{"compound": "CaSn4", "space_group": "I4/mmm", "method": "MS1", "density of states within about 0.2 eV of the Fermi energy [states/eV per atom]": 0.527}
{"compound": "Ag2PbBr4", "space_group": "C2/m", "system": "+0.75% isotropic strain within the (010) plane", "method": "r²SCAN", "remark": "doubtful: it relaxed to a cell whose proportions differ from the given one's by over 8%; without LO-TO splitting", "maximum zone-center phonon frequency (no LO-TO splitting) [cm-1]": 152}
{"compound": "AuIn2Sn2Sb", "space_group": "R-3m", "method": "LDA (VWN)", "computed band-gap energy [eV]": 0.00}
{"compound": "Sn3Pb2Si3", "space_group": "Amm2", "system": "at p = 2 GPa", "method": "HSE06", "remark": "without LO-TO splitting", "maximum zone-center phonon frequency (no LO-TO splitting) [cm-1]": 418}
{"compound": "SrAg3AlGa", "space_group": "P6_3/mmc", "method": "r²SCAN", "density ρ [g/cm^3]": 6.787, "mean NN distance [Å]": 2.821, "cell parameter a [Å]": 5.786, "lattice constant c [Å]": 8.572, "mean separation ⟨d⟩ between gallium and its 6 closest neighbors [Å]": 2.717, "mean separation ⟨d⟩ between aluminum and its 6 closest neighbors [Å]": 2.717}
{"compound": "BiSb3Te6", "space_group": "Cm", "method": "MGGAC", "computed band-gap energy [eV]": 0.63, "experiment": "BiSb3Te6 (alloy, R-3m): band gap = 0.17 eV (FTIR absorption edge)"}
{"compound": "CaZnSn", "space_group": "P63/mmc", "system": "on the lattice of BaZnSn", "method": "PBEsol", "remark": "doubtful", "intrinsic resistivity at 300 K [micro-ohm cm]": 210.6}
{"compound": "TaNbO2Br4I2", "space_group": "Cm", "system": "uniaxial strain ε = +0.8% along [001]", "method": "HSEsol", "computed band-gap energy [eV]": 1.70}
{"compound": "Sc3Cu2Zn", "space_group": "P4/mmm", "method": "HSE06", "cell volume per atom [Å³/atom]": 17.9}
{"compound": "FrCsBr2Cl2", "space_group": "P-1", "method": "r²SCAN", "computed band-gap energy [eV]": 2.73}
{"compound": "Y3AlSb4", "space_group": "R3m", "method": "SevenNet-0 (machine-learned potential)", "lowest Γ-point phonon frequency excluding acoustic modes (imaginary reported as negative) [cm-1]": 14.44}
{"compound": "PdNb2S4TeSe", "space_group": "Cm", "method": "rVV10", "cell volume per atom [Å³/atom]": 21.8}
{"compound": "GaAl2NP2", "space_group": "Cm", "method": "HSE06", "computed minimum vertical band gap [eV]": 1.212, "reciprocal of the direction-averaged inverse hole effective mass [m0]": 0.458}
{"compound": "V7Cr", "space_group": "I4/mmm", "method": "PET-MAD-S 1.6 (machine-learned potential)", "cell volume per atom [Å³/atom]": 13.1}
{"compound": "Zr2Ti2PbSb", "space_group": "I4mm", "method": "PBEsol", "bulk modulus B [GPa]": 119}
{"compound": "V3Pb", "space_group": "Pm-3n", "system": "on the lattice of V3Pt", "method": "SCAN", "computed band-gap energy [eV]": 0.00, "experiment": "unstrained V3Pb (A15, Pm-3n): band gap = 0 eV (a metal, no gap)"}
{"compound": "ScCo4Au", "space_group": "F-43m", "method": "r²SCAN", "remark": "doubtful", "density of states within about 0.2 eV of the Fermi energy [states/eV per atom]": 0.921}
{"compound": "MgCd3S2Se2", "space_group": "R3m", "method": "CAM-B3LYP+SOC", "computed minimum vertical band gap [eV]": 4.201}
{"compound": "tritin tetroxide", "space_group": "P2_1/c", "method": "optB86b-vdW", "remark": "doubtful: it includes the strain energy of another functional's geometry", "formation enthalpy [eV per atom]": -1.63}
{"compound": "GaAlN2", "space_group": "P-4m2", "method": "M05", "computed minimum vertical band gap [eV]": 5.095}
{"compound": "Mg2Zn3S2SeTe2", "space_group": "Cm", "method": "PBEsol", "remark": "doubtful", "static dielectric constant ε0": 9.6}
{"compound": "NaZr2PTe2", "space_group": "R-3m", "method": "MACE-MPA-0 (machine-learned potential)", "bulk modulus B [GPa]": 54}
{"compound": "Ta4ZnC2S", "space_group": "P-6m2", "method": "r²SCAN+SOC", "density of states within about 0.2 eV of the Fermi energy [states/eV per atom]": 0.429}
{"compound": "MoIr5", "space_group": "P2/m", "method": "HSE06", "density of states within about 0.4 eV of the Fermi energy [states/eV per atom]": 0.485}
{"compound": "TiNbMoCu", "space_group": "F-43m", "system": "-0.5% biaxial strain in the (001) plane", "method": "HSEsol", "cell volume per atom [Å³/atom]": 15.0}
{"compound": "Pt2CuAl", "space_group": "I4/mmm", "method": "r²SCAN+rVV10", "cell volume per atom [Å³/atom]": 13.6}
{"compound": "Au3NbSe2Te2", "space_group": "Cmm2", "system": "on the lattice of Ag3NbSe2Te2", "method": "HSE06", "computed minimum vertical band gap [eV]": 1.934}
{"compound": "BaSnS2", "space_group": "Pm", "method": "WC", "formation enthalpy [eV per atom]": -1.34}
{"compound": "Zr2IrCo3", "space_group": "R-3m", "method": "HSE06", "lowest Γ-point phonon frequency excluding acoustic modes (imaginary reported as negative) [cm-1]": 40.03}
{"compound": "alpha-PbO2-type tin dioxide", "method": "HISS", "cell volume per atom [Å³/atom]": 11.6, "experiment": "SnO2 (P42/mnm): volume = 11.92 Å³/atom (diffraction)"}
{"compound": "CdIn4As4S", "space_group": "R3m", "method": "PET-OMAD-S (machine-learned potential)", "mean phonon thermal conductivity κph at a temperature of 300 K [W/m-K]": 12.39, "lattice thermal conductivity perpendicular to the c axis at room temperature [W/m-K]": 13.17, "average lattice thermal conductivity of the isotopically pure crystal at room temperature [W/m-K]": 12.49}
{"compound": "Ag3Al5", "space_group": "P4mm", "method": "PBEsol", "phonon contribution to the basal-plane electrical resistivity at room temperature [micro-ohm cm]": 5.369, "phonon-limited electrical resistivity ρc at room temperature [micro-ohm cm]": 12.06, "dimensionless electron–phonon coupling λel-ph": 0.319, "electronic mean free path at room temperature [nm]": 16.71}